Simulation summary

Calculations on HfZr3O8 (Pmm2) with GGA-PBEsol yield a cell length a of 3.579 Å, a lattice parameter b of 7.155 Å, a unit-cell parameter c of 5.165 Å, a density of 7.285 g/cm3, a ⟨d_NN⟩ of 2.070 Å and a minimum first-shell coordination distance d_min of Hf of 2.062 Å.
In the lab, HCoO2 (R-3m) shows a density of 4.72 g/cm³. Calculations on HCoO2 (Cmcm) with r²SCAN yield a cell length a of 2.839 Å, a lattice parameter b of 11.25 Å, a unit-cell parameter c of 3.766 Å, a density of 5.077 g/cm3 and a ⟨d_NN⟩ of 1.553 Å.
With rev-vdW-DF2, we obtain for Ge8SSe3Te4 (Pm) a cell length a of 8.790 Å, a lattice parameter b of 4.054 Å, a unit-cell parameter c of 11.58 Å, a density of 5.477 g/cm3, a ⟨d_NN⟩ of 2.629 Å and a conventional unit-cell parameter β of 91.16 degrees.
With GGA-PBE, we obtain for GaAlSb2 (R3m) (ε_biax = +1.5% in the (0001) plane) a cell length a of 4.468 Å, a unit-cell parameter c of 21.40 Å, a density of 4.582 g/cm3, a ⟨d_NN⟩ of 2.700 Å, a minimum first-shell coordination distance d_min of Ga of 2.699 Å and a distance from Ga to its farthest first-shell neighbor of 2.722 Å.
In experiments on InSb (F-43m), the density is 5.775 g/cm³ (298 K). In experiments on InSb (P63mc), a = 4.571, c = 7.522 Å (nanostructure, X-ray diffraction). With GGA-PBEsol, we obtain for wurtzite InSb (P63mc) a cell length a of 4.593 Å, a unit-cell parameter c of 7.556 Å, a density of 5.691 g/cm3 and a ⟨d_NN⟩ of 2.817 Å.
With GGA-PBE, we obtain for InGaPSb (Pmm2) a cell length a of 4.251 Å, a lattice parameter b of 4.313 Å, a unit-cell parameter c of 6.132 Å, a density of 4.982 g/cm3 and a ⟨d_NN⟩ of 2.559 Å.
With rev-vdW-DF2, we obtain for GeBi2Sb2Te7 (P-3m1) a cell length a of 4.348 Å, a unit-cell parameter c of 23.78 Å, a density of 6.940 g/cm3, a ⟨d_NN⟩ of 3.055 Å, a minimum first-shell coordination distance d_min of Te of 3.010 Å and a distance from Te to its farthest first-shell neighbor of 3.267 Å.
With GGA-PBE, we obtain for Cd2TeSe (P-4m2) (ε_biax = -3% in the (001) plane) a cell length a of 4.388 Å, a unit-cell parameter c of 6.628 Å, a density of 5.613 g/cm3, a ⟨d_NN⟩ of 2.719 Å, a minimum first-shell coordination distance d_min of Te of 2.815 Å and a distance from Te to its farthest first-shell neighbor of 2.815 Å.
With r²SCAN, we obtain for Ti3V2N5 (Immm) (ε_[100] = -1.5%, uniaxial) a cell length a of 2.913 Å, a lattice parameter b of 4.198 Å, a unit-cell parameter c of 14.90 Å, a density of 5.748 g/cm3, a ⟨d_NN⟩ of 2.074 Å and a minimum first-shell coordination distance d_min of V of 2.072 Å.
With GGA-PBEsol, we obtain for Nb2AlNi (Pmm2) (at 8 GPa) a cell length a of 2.743 Å, a lattice parameter b of 4.442 Å, a unit-cell parameter c of 4.752 Å, a density of 7.785 g/cm3 and a ⟨d_NN⟩ of 2.668 Å.
Calculations on GaAlAsSb (R3m) (-0.8% biaxial strain in the (0001) plane) with GGA-PBE yield a cell length a of 4.213 Å, a unit-cell parameter c of 20.85 Å, a density of 4.562 g/cm3, a ⟨d_NN⟩ of 2.537 Å, a minimum first-shell coordination distance d_min of Sb of 2.629 Å and a distance from Sb to its farthest first-shell neighbor of 2.684 Å.
When unstrained Li2Si (C2/m) is measured, the density is 1.364 g/cm³. Calculations on Li2Si (R-3m) (ε_[0001] = -1%, uniaxial) with GGA-PBEsol yield a cell length a of 4.339 Å, a unit-cell parameter c of 18.21 Å, a density of 1.408 g/cm3, a ⟨d_NN⟩ of 2.493 Å, a minimum first-shell coordination distance d_min of Li of 2.603 Å and a distance from Li to its farthest first-shell neighbor of 3.147 Å.